When AuRhO2 [P63/mmc] is calculated with r2SCAN, the calculated bandgap energy is 0.70 eV.

We ran optPBE-vdW on KLaO<sub>2</sub> [P6<sub>3</sub>/mmc] (remark: doubtful) and found that its harmonic mean of the directional hole effective masses is 1.905 m0.

We ran HSE06 on β1-Cu3Al [Fm-3m] and found that its density of states N(E) averaged over approximately E<sub>F</sub> ± 0.2 eV is 0.214 states/eV per atom and its mean Fermi speed is 14.73 10⁵ m/s.

We ran WC on CaF<sub>6</sub>InV [P312] (under uniaxial strain of -2.25% in the [0001] direction, other dimensions fixed) and found that its magnetic moment per atom is 0.22 μB/atom.

We ran HISS on AgAuIn<sub>3</sub>Sn [Pmm2] (under 3 GPa pressure) and found that its calculated bandgap energy is 0.00 eV.

We ran MACE-MPA-0 (machine-learned potential) on Cu<sub>3</sub>SbTe<sub>4</sub> [I-42m] and found that its formation energy per atom is -0.08 eV/atom.

We ran PBEsol on arsenopyrite (iron sulfarsenide) (under 4.5 GPa pressure) and found that its G<sub>Hill</sub> is 138.1 GPa, its E<sub>Hill</sub> is 332.0 GPa, its Poisson's ratio ν<sub>H</sub> in the Hill approximation is 0.203, its aggregate compressional wave velocity V<sub>P</sub> is 7.453 km s⁻¹ and its speed of sound (shear waves, polycrystal) is 4.552 km s⁻¹.

When AlGa<sub>2</sub>N<sub>3</sub> [I-4m2] (+0.8% uniaxial strain parallel to [110]) is calculated with r2SCAN, the a-axis length is 3.164 Å, the unit-cell parameter c is 13.31 Å, the volumetric mass density is 5.193 g/cc, the mean NN distance is 1.922 Å, the shortest N–X distance (X in the first shell) is 1.896 Å and the d<sub>max</sub> from N to its first coordination shell is 1.954 Å.

We ran PBEsol on GeLu<sub>2</sub>MgO<sub>6</sub> [R3] ((0001)-plane biaxial strain: +2.4%, cell clamped out of plane) and found that its E(ε) − E(0) is 16.48 meV atom⁻¹ and its mean in-plane stress (negative in compression) is 9.419 GPa.

When AlCaNbO<sub>6</sub>Sr [F-43m] is calculated with TM (remark: doubtful: the cell and its end members may not have kept one structure), the E<sub>mix</sub> (ref. Sr<sub>2</sub>AlNbO<sub>6</sub> and Ca<sub>2</sub>AlNbO<sub>6</sub>, both Fm-3m) is 3.095 meV atom⁻¹.

Experimentally, HgO (Pnma) has a band gap of 2.2 eV (at an unstated temperature). We ran HSE06 on rock-salt HgO [Fm-3m] and found that its calculated bandgap energy is 0.00 eV.

We ran TPSSh on TlGaSSe [P63mc] (remark: doubtful) and found that its calculated bandgap energy is 0.26 eV.

When AuCa<sub>2</sub>CuN [P4/mmm] is calculated with r2SCAN+rVV10, the density of states N(E) averaged over approximately E<sub>F</sub> ± 0.2 eV is 0.422 states/eV per atom.

We ran HSE06 on AgAsSe<sub>2</sub> [R3m] (cell parameters taken from NaAsSe<sub>2</sub>) and found that its mean NN distance is 2.783 Å and its average nearest-neighbor distance at the 6-coordinate Ag site is 3.000 Å.

When AuSiSr [I-4m2] is calculated with HSE12s, the volume per atom is 24.6 A^3/atom.

When Cl<sub>6</sub>K<sub>3</sub>Sc [R-3] (+2.4% uniaxial strain parallel to [0001]) is calculated with mTASK, the calculated bandgap energy is 5.87 eV.

We ran LDA on Pb4CdSTe4 [R3m] and found that its formation energy per atom is -0.39 eV/atom.

When AlCuMg [Imma] is calculated with WC, the density of states N(E) averaged over approximately E<sub>F</sub> ± 0.2 eV is 0.247 states/eV per atom.

When chalcopyrite magnesium silicon arsenide ((110) in-plane biaxial strain of -2%) is calculated with r2SCAN (remark: without LO-TO splitting), the top zone-centre optical mode is 407 cm-1.

When InSbTe<sub>3</sub> [R3m] (+4.5% shear deformation between [1-100] and [0001]) is calculated with rVV10, the density of states N(E) averaged over approximately E<sub>F</sub> ± 0.2 eV is 0.161 states/eV per atom, the E(ε) − E(0) is 0.412 meV atom⁻¹ and the stress in shear is 0.101 GPa.

We ran PBEsol on PdSbSr [Cmcm] and found that its calculated bandgap energy is 0.00 eV.

We ran r2SCAN on monoclinic wolframite-type copper(II) tungstate ((010) in-plane biaxial strain of +1%) (remark: not the ground state; doubtful: two programs disagree under PBEsol) and found that its mean in-plane stress (negative in compression) is 2.072 GPa.

When Br<sub>6</sub>CaIn<sub>2</sub>Pb [R3] (+1.5% uniaxial strain parallel to [0001]) is calculated with HLE17, the calculated lowest direct bandgap is 3.856 eV.

We ran r2SCAN on A15 iron [Pm-3n] ((001) in-plane biaxial strain of +1.2%) (remark: without LO-TO splitting) and found that its top zone-centre optical mode is 388 cm-1.

When Al<sub>3</sub>As<sub>2</sub>P [I-4m2] is calculated with GFN1-xTB (tight binding), the c<sub>44</sub> is 41.19 GPa, the Poisson's ratio ν<sub>H</sub> in the Hill approximation is 0.301, the empirically estimated Vickers hardness is 4.720 GPa, the aggregate compressional wave velocity V<sub>P</sub> is 5.716 km s⁻¹, the speed of sound (shear waves, polycrystal) is 3.047 km s⁻¹ and the Debye temperature derived from elastic moduli is 364.4 K.

We ran r2SCAN+D3(BJ)-ATM+SOC on AcGaF6 [R-3m] (at 8 GPa) and found that its calculated lowest direct bandgap is 7.635 eV.

We ran PBEsol on ClHN<sub>2</sub>Sr<sub>4</sub> [R-3m] and found that its bulk modulus is 48 GPa.

We ran HSEsol on AlHfNaO<sub>4</sub> [I-4] and found that its volume per atom is 16.0 A^3/atom.

When ordered AlAs<sub>0.75</sub>Sb<sub>0.25</sub> [P-4m2] is calculated with r2SCAN (remark: doubtful), the average electron effective mass is 0.25 m0.

We ran r2SCAN on Hg2CdZnO4 [I-42m] (remark: doubtful: the cell is unstable against strain in DFT) and found that its c<sub>11</sub> is 115.8 GPa, its c<sub>12</sub> is 104.9 GPa, its c<sub>13</sub> is 108.4 GPa, its c<sub>33</sub> is 129.9 GPa and its c<sub>44</sub> is -32.89 GPa.

We ran PBEsol on Be<sub>2</sub>CdTe<sub>4</sub>Zn [Pc] and found that its lowest zone-center optical phonon frequency (negative if imaginary) is 40.66 cm-1.

When Ni<sub>4</sub>Ti [I4/m] is calculated with PBEsol, the density of states N(E) averaged over approximately E<sub>F</sub> ± 0.2 eV is 1.286 states/eV per atom, the G<sub>Hill</sub> is 77.92 GPa, the E<sub>Hill</sub> is 208.4 GPa, the c<sub>11</sub> is 305.8 GPa, the c<sub>12</sub> is 152.8 GPa and the c<sub>13</sub> is 183.0 GPa.